Calculated properties

crystal  space group  theory  remark  result  experimental value
Cs2SnBrCl2I3  Cm  PBE  doubtful  average ε_∞ 3.551; n_∞ (orientational average) 1.884  -
Y2ScAlO6  #146  PBEsol  -  average ε_∞ 4.427; n_∞ (orientational average) 2.104; refractive index difference n_e − n_o -0.061  -
Zn2SSe  #26  PBEsol  -  average ε_∞ 6.603; n_∞ (orientational average) 2.570  -
scheelite-type KTcO4  I41/a  PBEsol  -  average ε_∞ 2.820; n_∞ (orientational average) 1.679; refractive index difference n_e − n_o 0.047  -
fergusonite yttrium tantalate  #15  PBEsol  -  average ε_∞ 4.700; n_∞ (orientational average) 2.168  -
CaMg3F8  Pm-3m  PBEsol  -  average ε_∞ 2.225; n_∞ (orientational average) 1.492; refractive index difference n_e − n_o 0.000  -
Y2Sc3In3N8  #35  PBE  doubtful  average ε_∞ 9.641  -
Al2Ga4P3As3  #1  PBEsol  -  average ε_∞ 10.81; n_∞ (orientational average) 3.288  -
Si6Sn3GeC2  #143  PBEsol  doubtful  average ε_∞ 16.43; n_∞ (orientational average) 4.053  -
AlB3N4  P-43m  PBE  -  average ε_∞ 4.699; n_∞ (orientational average) 2.168; refractive index difference n_e − n_o 0.000  -
w-boron nitride  #186  r2SCAN  -  average ε_∞ 4.461; n_∞ (orientational average) 2.112; refractive index difference n_e − n_o 0.037  BN (F-43m): electronic permittivity 4.5; BN (hexagonal layered (hBN), P63/mmc): size of the birefringence 0.9 (single crystal, at 250 nm, optically negative, imaging spectroscopic ellipsometry); BN (zincblende, F-43m): refractive index 2.1 (300 K)
SnGe2O6  #5  PBEsol  -  average ε_∞ 3.380; n_∞ (orientational average) 1.839  -
Al5GaN6  #157  PBE  -  average ε_∞ 4.739; n_∞ (orientational average) 2.177; refractive index difference n_e − n_o 0.046  -
AlBP2  #8  PBE  -  average ε_∞ 9.773  -
Ti2SiGeO8  #71  PBEsol  doubtful  average ε_∞ 5.846; n_∞ (orientational average) 2.418  -
Na2ZrMoO6  R3  PBE  -  average ε_∞ 5.590; n_∞ (orientational average) 2.364; refractive index difference n_e − n_o -0.038  -
ScInO3  #161  LDA  -  average ε_∞ 4.755; n_∞ (orientational average) 2.181; refractive index difference n_e − n_o -0.070  -
α-PbO2-type GeO2  Pbcn  PBEsol  -  average ε_∞ 4.538; n_∞ (orientational average) 2.130  GeO2 (P42/mnm): electronic permittivity 4.1 (in the basal plane); GeO2 (amorphous): refractive index 1.607 (at 589 nm)
alpha-quartz silica  -  PBEsol  -  average ε_∞ 2.481; n_∞ (orientational average) 1.575; refractive index difference n_e − n_o 0.009  electronic permittivity 2.4 (α-quartz), refractive index 1.55 (quartz, rounded), size of the birefringence 0.009 (quartz, amethyst quartz)
Al6P3As2Sb  #5  PBE  doubtful  average ε_∞ 9.224; n_∞ (orientational average) 3.037  -
CdTaVO6  Cm  PBEsol  -  average ε_∞ 5.423; n_∞ (orientational average) 2.329  -
Al5PAs4  #44  LDA  -  average ε_∞ 9.363; n_∞ (orientational average) 3.060  -
SnSiO4  #65  PBEsol  -  average ε_∞ 4.077; n_∞ (orientational average) 2.019  -
CsTlO  #2  PBEsol  -  average ε_∞ 5.256; n_∞ (orientational average) 2.293  -